| crystal | symmetry | system | theory | V/N [Å³ per atom] | measured |
|---|---|---|---|---|---|
| KZnAs | P6_3/mmc | - | DFT-LDA | 24 | volume = 26.43 Å³/atom (diffraction) |
| LiYSe2 | R-3m | - | optB88-vdW | 23 | - |
| ordered Al0.5In0.5N | R-3m | - | vdW-DF2 | 12 | - |
| NbC | P-6m2 | - | MACE-MPA-0 (machine-learned potential) | 12 | NbC (Fm-3m): volume = 11.16 Å³/atom (diffraction) |
| NiSi3P4 | I-42m | +1% biaxial strain in the (001) plane | DFT (PBEsol) | 17 | unstrained NiSi3P4 (I-42m): volume = 17.22 Å³/atom (diffraction) |
| Na2O | Fm-3m | - | PET-OMAD-S (machine-learned potential) | 14 | volume = 14.25 Å³/atom (diffraction) |
| AlB2-type VB2 | - | -0.75% uniaxial deformation along [11-20] | AM05 | 8 | unstrained VB2 (P6/mmm): volume = 7.82 Å³/atom (diffraction) |
| Hf2NbCN2 | P3m1 | - | r2SCAN meta-GGA | 12 | - |